Calculated properties

According to DFT (r2SCAN), H1 Sb1 Sr1 (space group P2_1/m) has a highest zone-centre vibration of the computed cell of 1713 cm⁻¹.

According to HSE06+BSE, rock-salt GaN (space group Fm-3m) (+1% uniaxial strain along [001]) has a refractive index at 589 nm with excitons of 2.835. Experimentally, unstrained GaN (wurtzite, P63mc) has a refractive index of 2.35 (at 1000 nm).

According to DFT (LDA), zinc-blende indium(III) nitride (uniaxial strain ∥ [110]: +2%, transverse dimensions constant) has an energy relative to the unstrained cell of 4.090 meV/atom and a uniaxial stress, positive in tension of 4.635 GPa.

At the SCAN+rVV10 level, hcp gold (space group P6_3/mmc) shows a volume of 17 Å³ per atom. In experiments on it, the volume is 17.77 Å³/atom (diffraction).

According to vdW-DF-cx, Sc2AgSn intermetallic (space group Fm-3m) (at the lattice parameters of Y2AgSn) has a density of states within about 0.2 eV of the Fermi level of 1.217 states/eV per atom and a mean Fermi velocity of 1.825 10⁵ m/s.

At the DFT-PBEsol level, calcium cadmium selenide (CaCdSe2) (space group P4/mmm) shows a lowest optical phonon at the zone centre (negative if imaginary) of 33.16 cm⁻¹.

At the DFT (r2SCAN) level, N1 S1 Sc2 (space group P6_3/mmc) shows a formation energy of -2.1 eV per atom.

At the PET-OMat-S+D3(BJ) (machine-learned potential) level, aluminium monotelluride (space group R-3m) shows a mean lattice thermal conductivity at 300 K of 6.313 W/(m K), a lattice thermal conductivity across the c axis at 300 K of 9.062 W/(m K), a lattice thermal conductivity along the c axis at 300 K of 0.815 W/(m K) and a mean lattice thermal conductivity at 300 K with a single isotope of each element of 6.557 W/(m K).

According to DFT-PBEsol, MgCd (space group P4/mmm) (on the lattice of PdCd) (remark: doubtful) has a mean Fermi velocity of 12.28 10⁵ m/s.

At the DFT-PBEsol level, potassium indium bromide (K4InBr5) (space group I4/m) shows an electron effective mass of 0.49 electron masses.

At the hybrid DFT (HSE06) level, AuPO4 (space group I-4) shows a computed band gap of 3.3 eV.

At the DFT-PBEsol level, MgCd3SSe3 (space group R3m) (-1% biaxial strain in the (0001) plane) shows a volume of 26 Å³ per atom.

At the DFT-PBEsol level, niobium vanadium oxide (NbVO5) (space group Pmn2_1) (+1.6% (001) biaxial strain) shows a volume of 13 Å³ per atom.

At the hybrid DFT (HSE06) level, ordered Sn0.1Si0.3Ge0.6 (space group Cm) shows a formation energy of 0.0 eV per atom.

According to MACE-MPA-0+D3(BJ) (machine-learned potential), barium scandium silver oxide (Ba2ScAgO4) (space group P4/mmm) has a formation energy of -2.6 eV per atom.

At the optB86b-vdW level, AuCu4InSn2 intermetallic (space group Pmm2) (remark: doubtful: it includes the strain energy of another functional's geometry) shows a formation energy of 0.0 eV per atom.

At the DFT (r2SCAN) level, BaAuZn2 intermetallic (space group R-3m) shows a resistivity times mean free path, ρλ (in the basal plane) of 10.66 10⁻¹⁶ Ω m² and a resistivity times mean free path, ρλ (along c) of 27.05 10⁻¹⁶ Ω m².

According to DFT (r2SCAN), ordered In0.4Ga0.6P0.8Sb0.2 (space group R3m) (-1.6% (0001) biaxial strain) has a strain normal to the (0001) plane of 0.799 %.

According to DFT-PBEsol, ruthenium carbide (Ru2C) (space group Pnnm) has a volume of 11 Å³ per atom.

At the hybrid DFT (HSE06) level, Hg2CdSeTe2 (space group Imm2) (at 3 GPa) shows a computed smallest direct gap of 0.422 eV.

At the DFT-PBEsol level, ordered Sr0.5Ca0.5HfO3 (space group Pmc2_1) shows a lowest optical phonon at the zone centre (negative if imaginary) of 84.43 cm⁻¹, a mean electronic relative permittivity of 4.476 and a long-wavelength refractive index (mean over directions) of 2.116.

According to MACE-MPA-0 (machine-learned potential), rock-salt zirconium mononitride (space group Fm-3m) (+6.75% shear deformation between [001] and [110]) (remark: without LO-TO splitting) has a highest zone-center phonon of 414 cm⁻¹.

At the DFT-PBEsol level, lanthanum scandium rhodium silicide (LaScRhSi2) (space group I-4m2) shows a resistivity times mean free path, ρλ (in the basal plane) of 20.41 10⁻¹⁶ Ω m², a resistivity times mean free path, ρλ (along c) of 28.32 10⁻¹⁶ Ω m² and a Poisson's ratio (Hill average) of 0.342.

According to DFT-PBEsol, Sc2InTe (space group R3m) has a bulk modulus of 64 GPa.